{"formula": "Ag8O3F", "sg": "P-3m1", "xc": "r²SCAN", "density [g/cm³]": 8.943, "mean distance to the nearest neighbour [Å]": 2.322, "lattice constant a [Å]": 6.252, "lattice constant c [Å]": 5.102, "mean distance from F to its 6 nearest neighbours [Å]": 2.404, "mean distance from O to its 6 nearest neighbours [Å]": 2.321}
{"formula": "ordered KCl0.6Br0.4", "sg": "C2/m", "case": "(100) facet, 13.3 Å film", "xc": "r²SCAN", "mean distance to the nearest neighbour [Å]": 3.075, "distance between the film's outermost nuclei [Å]": 13.11, "shortest distance between two atoms [Å]": 2.920}
{"formula": "zinc-blende SiGe", "sg": "F-43m", "xc": "GGA-PBE", "density [g/cm³]": 3.784, "mean distance to the nearest neighbour [Å]": 2.430, "mean distance from Ge to its 4 nearest neighbours [Å]": 2.430, "mean distance from Si to its 4 nearest neighbours [Å]": 2.430}
{"formula": "scandium tantalate", "sg": "I-4m2", "case": "N_O center (next to 1 Sc and 2 Ta), 1 in 20", "xc": "revPBE", "net spin moment of the cell [μB]": 1, "largest spin moment on one atom [μB]": 0.639}
{"formula": "Bi2Te2Se", "sg": "R-3m", "case": "2D form, 2 layers", "xc": "PBE+D3(BJ)", "ionization energy [eV]": 5.1}
{"formula": "Zr3N2", "sg": "R-3c", "case": "O_N center, 1 in 12", "xc": "GGA-PBEsol", "substitution energy [eV]": -1.7}
{"formula": "HfTi2CN2", "sg": "I4/mmm", "case": "B_C center, 1 in 5", "xc": "vdW-DF-cx", "remark": "doubtful: it includes the strain energy of another functional's geometry", "substitution energy [eV]": 1.2}
{"formula": "chromium(III) chloride", "sg": "C2/m", "case": "2D form, 2 layers", "xc": "rSCAN", "electron affinity [eV]": 4.9}
{"formula": "Al6PN5", "sg": "Cm", "xc": "SevenNet-l3i5 (machine-learned potential)", "transverse speed of sound in a polycrystal [km/s]": 5.079, "elastic Debye temperature [K]": 740.2}
{"formula": "LaYO3", "sg": "P3m1", "case": "(11-20) surface, 3.8 Å film", "xc": "PBE0@PBE", "theoretical band gap [eV]": 5.0}
{"formula": "InBi2SbTe6", "sg": "Cm", "case": "2D form, 1 layer", "xc": "PBE+D3(BJ)", "remark": "doubtful", "ionization energy [eV]": 5.1}
{"formula": "ordered HfTe1.5S1.5", "sg": "Pm", "xc": "LDA", "remark": "doubtful: it includes the strain energy of another functional's geometry", "formation energy [eV per atom]": -0.9}
{"formula": "KBBF (KBe2BO3F2)", "sg": "R32", "case": "Ge substituting for B, 1 in 4", "xc": "HSE06@PBE", "theoretical widest gap near the Fermi level [eV]": 3.491, "theoretical gap between filled and empty levels [eV]": 2.271, "net spin moment of the cell [μB]": 1, "largest spin moment on one atom [μB]": 0.200, "observed": "undoped KBe2BO3F2 (R32): optical gap 8.43 eV (UV absorption edge)"}
{"formula": "ordered Ge0.25Si0.75", "sg": "R-3", "xc": "GGA-PBE", "lattice constant a [Å]": 9.574, "lattice constant c [Å]": 5.833}
{"formula": "3R-tungsten disulfide", "case": "2D form, 1 layer", "xc": "LDA", "formation energy [eV per atom]": -1.0}
{"formula": "niobium pentoxide", "sg": "Pmmn", "case": "(010) facet, 12.8 Å film", "xc": "LDA", "surface energy [J/m²]": 0.9}
{"formula": "α-SnO", "sg": "P4/nmm", "case": "sheet, 3 layers", "xc": "PBE+D3(BJ)", "theoretical band gap [eV]": 0.5, "observed": "SnO (P4/nmm): optical gap 4.2 eV (nanostructure, 1 layer, electron energy-loss onset)"}
{"formula": "Ag2Cu2SO", "sg": "Cmm2", "xc": "MACE-MPA-0 (machine-learned potential)", "bulk modulus [GPa]": 60}
{"formula": "Mg5S3Te2", "sg": "I-4m2", "case": "(100) surface, 8.6 Å film", "xc": "GGA-PBEsol", "surface energy [J/m²]": 0.5}
{"formula": "BiSb3Se2Te4", "sg": "Cm", "case": "sheet, 2 layers", "xc": "HSE", "theoretical smallest direct gap [eV]": 0.712}
{"formula": "zinc-blende GaN", "sg": "F-43m", "case": "(110) surface, 8.0 Å film", "xc": "r²SCAN", "theoretical smallest direct gap [eV]": 1.864, "observed": "bulk GaN (cubic, F-43m): band gap 3.3 eV"}
{"formula": "rutile ruthenium dioxide", "case": "(001) facet, 7.7 Å film", "xc": "WC", "work function [eV]": 4.3, "observed": "RuO2 (P42/mnm): work function 5.1 eV"}
{"formula": "AlGaInN3", "sg": "P21", "xc": "SevenNet-l3i5 (machine-learned potential)", "formation energy [eV per atom]": -0.6}
{"formula": "MoSTe", "sg": "P-3m1", "case": "neutral Va_S center, under -0.8% of biaxial strain in the (0001) plane (on the ordered crystal's own axes), 24-atom cell", "xc": "optB86b-vdW", "remark": "doubtful", "net spin moment of the cell [μB]": 0.126, "largest spin moment on one atom [μB]": 0.035}